[PBEsol+DMFT at 600 K, paramagnetic] TaN (P-62m): mass renormalisation factor within DMFT = 1.05, Sommerfeld constant per formula unit calculated within DMFT = 0.4 mJ/(mol K²), equal-time local moment from DMFT = 1.587 Bohr magnetons, long-time local moment from DMFT = 0.00 Bohr magnetons, calculated paramagnetic-phase band gap from dynamical mean-field theory = 0.0 eV; vs lab value: band gap 0 eV (ε, hexagonal, a metal, no gap)
[r2SCAN+DMFT at 600 K, paramagnetic] Ti2ZnN (Cmcm, no. 63): mass renormalisation factor within DMFT = 1.17, Sommerfeld constant per formula unit calculated within DMFT = 5.5 mJ/(mol K²), equal-time local moment from DMFT = 1.618 Bohr magnetons, long-time local moment from DMFT = 0.12 Bohr magnetons, calculated paramagnetic-phase band gap from dynamical mean-field theory = 0.0 eV
[PBEsol+DMFT at 600 K, paramagnetic] La2TiN3 (Cmcm, no. 63): mass renormalisation factor within DMFT = 1.02, Sommerfeld constant per formula unit calculated within DMFT = 6.9 mJ/(mol K²), equal-time local moment from DMFT = 1.34 Bohr magnetons, long-time local moment from DMFT = 0.01 Bohr magnetons, calculated paramagnetic-phase band gap from dynamical mean-field theory = 0.0 eV
[PBEsol+DMFT at 600 K, paramagnetic] Dy2Mo2O7 pyrochlore (remark: 4f moments left out; 4f levels left out): mass renormalisation factor within DMFT = 4.11, Sommerfeld constant per formula unit calculated within DMFT = 134.9 mJ/(mol K²), largest DMFT instantaneous on-site magnetic moment (z component) = 2.15 Bohr magnetons, largest persistent on-site moment along one axis in the paramagnetic DMFT solution = 1.67 Bohr magnetons, calculated paramagnetic-phase band gap from dynamical mean-field theory = 0.0 eV; vs lab value: band gap 0.17 eV (single crystal, 10 K, optical conductivity)